Within r2SCAN, an ultrathin sheet of PtSTe is found to have a density of states within about 0.2 eV of the Fermi level of 0.914 states/eV per atom.
Within SevenNet-l3i5 (machine-learned potential), monoclinic CO8Si2Sn (C2, monoclinic) (pressure: 2 GPa) is found to have a volume of 12.1 Å³ per atom.
orthorhombic cesium strontium chloride (Cmcm, orthorhombic) was studied in PBEsol, where its hole mass (harmonic mean over directions) equals 1.588 m_e.
orthorhombic Ce2S5Sn (Pbam, orthorhombic) ((100) biaxial strain, ε = +1%) was studied in PBE, where its largest spin moment on one atom equals 0.681 μB. As measured, unstrained Ce2S5Sn (Pbam) has an ordered moment of 1.15 μB (for Ce, in the basal plane, 1.8 K, SQUID magnetometry).
Within r²SCAN+D3(BJ), cubic AgLi3 (Fm-3m, cubic) is found to have an elastic constant C44 of 21.19 GPa and a Poisson's ratio (Hill average) of 0.369.
Within r2SCAN, hexagonal zirconium monosulfide (P6_3/mmc, hexagonal) is found to have a lowest optical phonon at the zone centre (negative if imaginary) of 171.2 cm⁻¹.
Within PBE, Mn2FeNi (P4/mmm) is found to have a magnetic moment of 1.86 μB per atom.
trigonal S2Se2VW (P3m1, trigonal) (+2% (0001) biaxial strain, out-of-plane dimension fixed) was studied in PBE+rVV10L, where its magnetic moment equals 0.14 μB per atom.
hexagonal Nb5P6Ta (P-6, hexagonal) was studied in PBEsol, where its formation energy equals -0.50 eV per atom.
Within PET-OMat-S+D3(BJ) (machine-learned potential), monoclinic Al5As7Ga2 (C2, monoclinic) ((100) biaxial strain, ε = +3%) is found to have an energy relative to the unstrained cell of 14.82 meV/atom and a mean in-plane stress, positive in tension of 3.364 GPa.
trigonal GeMgO3Zn (P3m1, trigonal) (constrained to the MgCdZnO3 lattice) was studied in PBEsol, where its theoretical smallest direct gap equals 1.242 eV.
Within HSE06@PBE, trigonal Ga2SeTe (P3m1, trigonal) ((0001) biaxial strain, ε = +1.6%) is found to have a theoretical smallest direct gap of 0.616 eV. When GaTe0.5Se0.5 (alloy, monoclinic, C2/m) is measured, the band gap is 1.8 eV (nanostructure, photoluminescence).